Ta$_4$Mn$_6$NiAu (space group P-3m1, No. 164); HSEsol; volume 13.0 Å3/atom
La$_4$SbTe$_2$Se (space group P2/m, No. 10); DFT-PBEsol; volume 31.5 Å3/atom
CsCu$_3$SSe (space group Cm, No. 8); DFT-r2SCAN; volume 28.4 Å3/atom
Ta$_2$RuCN$_2$ (space group Pm, No. 6); DFT-PBEsol; volume 11.2 Å3/atom
Nb$_2$RuSi$_2$ (space group P4/mbm, No. 127); r2SCAN+rVV10; volume 15.0 Å3/atom
BaCaZnNSb (space group P21/m); MACE-MPA-0 (machine-learned potential); volume 25.4 Å3/atom
VTeI (space group P2$_1$/m, No. 11); PET-OMat-S+D3(BJ) (machine-learned potential); volume 27.2 Å3/atom
Y3BiO4Se2 (space group Amm2); HSE03+SOC; volume 17.7 Å3/atom
Cs$_2$BaHg$_2$S$_4$ (space group C2/m, No. 12); DFT-PBEsol; volume 31.3 Å3/atom
Sr$_4$Pd$_2$LiCuAs$_4$ (space group Imm2, No. 44); DFT-PBEsol; volume 22.9 Å3/atom
MoNiCu (space group P-6m2, No. 187); SevenNet-0 (machine-learned potential); volume 12.8 Å3/atom
Ag$_2$S$_3$ (space group Fdd2, No. 43); DFT-r2SCAN; volume 23.6 Å3/atom
alpha-NaAlH$_4$; DFT-r2SCAN; volume 11.3 Å3/atom; vs measured: volume = 11.92 Å³/atom (diffraction)
SnO (space group P2$_1$2$_1$2$_1$, No. 19); r2SCAN+D3(BJ)-ATM; volume 19.2 Å3/atom; vs measured: SnO (P4/nmm): volume = 17.48 Å³/atom (diffraction)
LaCuAuGe2 (space group I-4m2); DFT-r2SCAN; volume 19.5 Å3/atom
Mg$_4$La$_2$NiAu (space group Amm2, No. 38); MACE-MPA-0 (machine-learned potential); volume 23.8 Å3/atom